Computed values

| formula | space group | case | method | remark | result | lab value |
|---|---|---|---|---|---|---|
| HfZr2NbO8 | C222 | - | DFT (PBEsol) | - | density 5.840 g/cm³; mean distance to the nearest neighbour 2.044 Å; lattice constant a 5.648 Å; lattice constant b 10.38 Å; lattice constant c 5.641 Å; mean distance from the Nb site to its 6 nearest neighbours 2.034 Å | - |
| Si$_{3}$GeO$_{8}$ | C2 | - | DFT (PBEsol) | - | density 2.668 g/cm³; mean distance to the nearest neighbour 1.633 Å; lattice constant a 7.115 Å; lattice constant b 7.110 Å; lattice constant c 7.011 Å; β of the conventional cell 90.26 ° | - |
| CuSiO$_{3}$ (copper(II) metasilicate) | Imm2 | - | DFT (r2SCAN) | - | density 5.390 g/cm³; mean distance to the nearest neighbour 1.810 Å; lattice constant a 2.711 Å; lattice constant b 10.82 Å; lattice constant c 5.867 Å; mean distance from the Cu site to its 4 nearest neighbours 2.003 Å | - |
| BiSbSe3 | R3m | - | r²SCAN+D3(BJ) | - | density 6.733 g/cm³; mean distance to the nearest neighbour 2.857 Å; lattice constant a 4.083 Å; lattice constant c 29.08 Å; mean distance from the Se site to its first shell of neighbours 2.926 Å | - |
| Ni$_{12}$PdFeMn$_{2}$ | Pmmm | - | DFT (PBEsol) | - | density 9.258 g/cm³; mean distance to the nearest neighbour 2.463 Å; lattice constant a 3.506 Å; lattice constant b 7.060 Å; lattice constant c 7.076 Å; mean distance from the Pd site to its 12 nearest neighbours 2.527 Å | - |
| NbTaO$_{4}$ | P2$_{1}$/c | - | DFT (PBE) | - | density 8.526 g/cm³; mean distance to the nearest neighbour 2.038 Å; lattice constant a 5.086 Å; lattice constant b 5.116 Å; lattice constant c 5.069 Å; β of the conventional cell 93.78 ° | - |
| MoNbCo6 | P4/mmm | - | DFT (LDA) | - | density 10.20 g/cm³; mean distance to the nearest neighbour 2.476 Å; lattice constant a 3.534 Å; lattice constant c 7.071 Å; mean distance from the Mo site to its 12 nearest neighbours 2.479 Å | - |
| beta-lithium aluminium oxide | - | - | DFT (PBEsol) | - | density 2.704 g/cm³; mean distance to the nearest neighbour 1.820 Å; lattice constant a 5.274 Å; lattice constant b 6.280 Å; lattice constant c 4.889 Å; mean distance from the Al site to its 4 nearest neighbours 1.773 Å | density 2.685 g/cm³ (β, orthorhombic), a = 5.28, b = 6.3, c = 4.9 Å (on the paper's own axes) |
| Pb4HgS5 | I-4m2 | - | DFT (PBE) | - | density 5.726 g/cm³; mean distance to the nearest neighbour 2.798 Å; lattice constant a 4.562 Å; lattice constant c 33.15 Å; mean distance from the Pb site to its 4 nearest neighbours 2.869 Å | - |
| PtNi | R$\bar{3}$m | - | DFT (PBEsol) | - | density 16.21 g/cm³; mean distance to the nearest neighbour 2.603 Å; lattice constant a 2.677 Å; lattice constant c 12.56 Å; mean distance from the Pt site to its 12 nearest neighbours 2.640 Å | - |
| NaCl-type barium monotelluride | - | +1.2% [001] uniaxial strain | DFT (PBEsol) | - | density 5.195 g/cm³; mean distance to the nearest neighbour 3.470 Å; shortest distance from Te to its first shell of neighbours 3.470 Å; longest distance from Te to its first shell of neighbours 3.516 Å; mean transverse strain -0.122 % | unstrained BaTe (Fm-3m): density 5.13 g/cm³ (298 K) |
| ZnAgCoTa | P4mm | under 8 GPa | DFT (PBEsol) | - | density 12.57 g/cm³; mean distance to the nearest neighbour 2.514 Å; mean distance from the Co site to its 9 nearest neighbours 2.528 Å | - |
| In$_{4}$PbTe$_{7}$ | P$\bar{3}$m1 | - | PBE+D3(BJ) | - | density 7.034 g/cm³; mean distance to the nearest neighbour 2.990 Å; lattice constant a 4.316 Å; lattice constant c 22.82 Å; mean distance from the In site to its 6 nearest neighbours 3.024 Å | - |
| Zr$_{2}$SnGeO$_{8}$ | Pmm2 | - | DFT (PBEsol) | - | density 6.348 g/cm³; mean distance to the nearest neighbour 2.003 Å; lattice constant a 3.487 Å; lattice constant b 3.534 Å; lattice constant c 10.65 Å; mean distance from the Sn site to its 4 nearest neighbours 2.020 Å | - |
| GaLu$_{3}$N$_{4}$ | Pm$\bar{3}$m | - | DFT (PBEsol) | - | density 10.92 g/cm³; mean distance to the nearest neighbour 2.313 Å; lattice constant a 4.625 Å; mean distance from the Lu site to its 6 nearest neighbours 2.313 Å | - |
| Ge2HfSnO6 | I4/m | - | DFT (PBEsol) | - | density 7.139 g/cm³; mean distance to the nearest neighbour 2.118 Å; lattice constant a 5.570 Å; lattice constant c 8.075 Å; mean distance from the Ge site to its 12 nearest neighbours 2.831 Å | - |
| monoclinic barium bismuth oxide | C2/m | - | DFT (PBEsol) | - | density 7.934 g/cm³; mean distance to the nearest neighbour 2.265 Å; lattice constant a 10.63 Å; lattice constant b 6.137 Å; lattice constant c 6.202 Å; β of the conventional cell 125.3 ° | a = 4.354 Å (perovskite, pseudo-cubic cell parameter of monoclinic crystal, powder x-ray diffraction, on the paper's own axes); BaBiO3 (orthorhombic): density 7.88 g/cm³ |
| ilmenite-type MgGeO3 | R-3 | - | DFT (LDA) | - | density 5.083 g/cm³; mean distance to the nearest neighbour 1.883 Å; lattice constant a 4.912 Å; lattice constant c 13.60 Å; mean distance from the Ge site to its 6 nearest neighbours 1.897 Å | density 4.97 g/cm³ (ilmenite), a = 4.933, c = 13.734 Å (ilmenite type, high-pressure phase) |
| Ta$_{2}$LiNaO$_{6}$ | Pmm2 | - | DFT (PBEsol) | - | density 6.566 g/cm³; mean distance to the nearest neighbour 2.006 Å; lattice constant a 3.938 Å; lattice constant b 7.893 Å; lattice constant c 3.969 Å; mean distance from the Na site to its 12 nearest neighbours 2.794 Å | - |
| PbSnAs2 | R3m | - | DFT (LDA) | - | density 8.139 g/cm³; mean distance to the nearest neighbour 2.861 Å; lattice constant a 3.525 Å; lattice constant c 27.06 Å; mean distance from the As site to its 6 nearest neighbours 2.861 Å | - |
| PbHfO$_{3}$ (lead hafnium oxide) | Amm2 | - | DFT (PBE) | - | density 9.891 g/cm³; mean distance to the nearest neighbour 2.118 Å; lattice constant a 4.145 Å; lattice constant b 5.869 Å; lattice constant c 5.985 Å; mean distance from the Hf site to its 4 nearest neighbours 2.057 Å | - |
| ZrSiCSn | Pmm2 | - | DFT (r2SCAN) | - | density 5.584 g/cm³; mean distance to the nearest neighbour 2.183 Å; lattice constant a 3.058 Å; lattice constant b 3.265 Å; lattice constant c 7.448 Å; mean distance from the Zr site to its 2 nearest neighbours 2.837 Å | - |
| cubic cobaltous oxide | Fm$\bar{3}$m | - | DFT (PBEsol) | not the ground state | density 6.924 g/cm³; mean distance to the nearest neighbour 2.079 Å; lattice constant a 4.158 Å; mean distance from the Co site to its 6 nearest neighbours 2.079 Å | density 6.39 g/cm³ (293 K), a = 4.26 Å (rock-salt, high and intermediate temperatures, above 284 K) |
| Co$_{6}$FeMn | P4/mmm | - | DFT (PBE) | - | density 8.738 g/cm³; mean distance to the nearest neighbour 2.495 Å; lattice constant a 3.538 Å; lattice constant c 7.050 Å; mean distance from the Co site to its 12 nearest neighbours 2.499 Å | - |
| NbWS4 | P-6m2 | - | rVV10 | - | density 5.807 g/cm³; mean distance to the nearest neighbour 2.471 Å; lattice constant a 3.292 Å; lattice constant c 12.34 Å; mean distance from the S site to its 3 nearest neighbours 2.471 Å | - |
| Sn$_{2}$SrBaS$_{6}$ | P$\bar{6}$m2 | - | DFT (PBEsol) | - | density 4.388 g/cm³; mean distance to the nearest neighbour 2.711 Å; lattice constant a 6.773 Å; lattice constant c 6.237 Å; mean distance from the Sn site to its 6 nearest neighbours 2.542 Å | - |
| double perovskite TiCa$_{2}$SiO$_{6}$ | - | +3% equibiaxial strain in (001) | DFT (r2SCAN) | - | density 3.951 g/cm³; mean distance to the nearest neighbour 1.971 Å; shortest distance from O to its first shell of neighbours 1.737 Å; longest distance from O to its first shell of neighbours 1.987 Å; strain normal to the (001) plane -1.920 % | - |
| ZrMgAs$_{2}$ | R$\bar{3}$m | - | DFT (PBEsol) | - | density 5.430 g/cm³; mean distance to the nearest neighbour 2.722 Å; lattice constant a 3.826 Å; lattice constant c 19.20 Å; mean distance from the As site to its 6 nearest neighbours 2.728 Å | - |
| 6H-CdI2 | P3m1 | - | PBE+D3(BJ) | - | density 5.724 g/cm³; mean distance to the nearest neighbour 3.001 Å; lattice constant a 4.245 Å; lattice constant c 20.43 Å; shortest distance from Cd to another atom 3.000 Å | CdI2 (α): density 5.67 g/cm³ |
| GaSb (gallium(III) antimonide) | P6$_{3}$/mmc | - | DFT (PBEsol) | - | density 6.846 g/cm³; mean distance to the nearest neighbour 2.864 Å; lattice constant a 3.860 Å; lattice constant c 7.197 Å; shortest distance from Ga to another atom 2.864 Å | GaSb (cubic, F-43m): density 5.61 g/cm³ |
| InB$_{5}$N$_{5}$P | Amm2 | - | PBE+D3(BJ) | - | density 3.405 g/cm³; mean distance to the nearest neighbour 1.524 Å; lattice constant a 6.460 Å; lattice constant b 2.714 Å; lattice constant c 15.01 Å; mean distance from the In site to its 3 nearest neighbours 1.968 Å | - |
| TiNi2Ag | Fm-3m | - | DFT (PBEsol) | - | density 8.695 g/cm³; mean distance to the nearest neighbour 2.568 Å; lattice constant a 5.931 Å; mean distance from the Ag site to its 8 nearest neighbours 2.568 Å | - |